{"formula": "tetragonal zirconia", "observed": "volume = 11.13 Å³/atom (diffraction)", "xc": "GGA-PBEsol", "V/N [Å³/atom]": 11}
{"formula": "InN3ScY", "sg": "P3m1, #156", "case": "(10-10) biaxial strain, ε = -0.8%", "xc": "GGA-PBEsol", "cell length c [Å]": 7.886, "crystal density [g/cm³]": 6.424, "mean nearest-neighbour (NN) spacing [Å]": 2.292, "smallest first-neighbour distance of indium [Å]": 2.310, "first-shell In bond distance (max.) [Å]": 2.370, "strain along the (10-10) plane normal [%]": 0.504}